Calculations on Co (Fm-3m) with r²SCAN yield a volume of 10.8 Å³/atom. Experimentally, it has a volume of 11.13 Å³/atom (diffraction).

Calculations on MnPS3 (C2/m) (+2% biaxial strain in the (001) plane) with rev-vdW-DF2 yield a volume of 20.6 Å³/atom.

With MACE-MPA-0 (machine-learned potential), we obtain for YTlSSe (R3m) a volume of 28.3 Å³/atom.

Calculations on TlO4Cl (F-43m) with SevenNet-l3i5 (machine-learned potential) yield a volume of 19.6 Å³/atom. Measurements on it find a volume of 18.36 Å³/atom (diffraction).

With MACE-MPA-0 (machine-learned potential), we obtain for W3MnCo4P4 (Pm) (-1.6% isotropic strain within the (010) plane) a volume of 11.6 Å³/atom.

Calculations on zinc blende Si0.5Ge0.5 (F-43m) (P = 3 GPa) with LDA yield a volume of 20.1 Å³/atom.

With PBE, we obtain for ordered GaAs0.8Sb0.2 (R3m) (-1% isotropic strain within the (10-10) plane) a volume of 24.6 Å³/atom.

Calculations on Cs2PbO3 (Cmc2_1) (under uniaxial strain of +2% in the [001] direction) with PBE yield a volume of 23.9 Å³/atom.

Calculations on TaRu11 (R32) with PET-MAD-S 1.6 (machine-learned potential) yield a volume of 13.9 Å³/atom.

With r²SCAN, we obtain for CoRhAs (P-62m) a volume of 13.9 Å³/atom. In experiments on CoRhAs (Pnma), the volume is 12.99 Å³/atom (diffraction).

With r²SCAN, we obtain for MgNi4S6 (R-3) (under uniaxial strain of -1% in the [0001] direction) a volume of 14.6 Å³/atom.

Calculations on InGaO3 (Cm) (under uniaxial strain of +0.8% in the [001] direction) with CHGNet 0.3.0 (machine-learned potential) yield a volume of 12.6 Å³/atom. In experiments on unstrained InGaO3 (P63/mmc), the volume is 11.42 Å³/atom (diffraction).

Calculations on WCrP2I2 (P-6m2) with rev-vdW-DF2 yield a volume of 20.0 Å³/atom.

With PBEsol, we obtain for MnCoNi2 (Pmmm) (under uniaxial strain of +0.5% in the [001] direction) a volume of 10.7 Å³/atom.

With PET-MAD-S 1.6 (machine-learned potential), we obtain for PbCdSe2 (Pmn2_1) a volume of 27.3 Å³/atom.

With PBE, we obtain for SnGeSi2O8 (P3) (+1.6% isotropic strain within the (0001) plane) a volume of 18.8 Å³/atom.